Crystal; Symmetry; Theory; E_f [eV per atom]; measured
YZr₂Al₆; P6/mmm; HSE; -0.52; -
CdHfZn; I4mm; r²SCAN+rVV10; -0.11; -
SrCu₂Al; P6₃/mmc; GGA-PBEsol; -0.22; -
IrCuIn₄; P4/mmm; PET-OMAD-S (machine-learned potential); -0.08; -
Mn₃Fe; Pm3̄m; GGA-PBEsol; 0.01; -
ordered CdSnS₁.₅Se₀.₅; Cm; N12; -0.40; -
ordered CdS₀.₈Te₀.₂; R3m; MACE-MPA-0 (machine-learned potential); -0.58; -
Ti3Ru3Ir2RhAl3; Imm2; GGA-PBEsol; -0.97; -
Ca₂Nb₂O₇; Cmc2₁; GGA-PBEsol; -2.99; Ca2Nb2O7 (P21): formation enthalpy = -3346 kJ/mol (298.15 K)
Ba4Bi2O; I4/mmm; r²SCAN+rVV10; -1.72; -
Sc₃Pt₂Al; Immm; r²SCAN; -1.11; -
La2CuAl3; Cm; r²SCAN; -0.45; -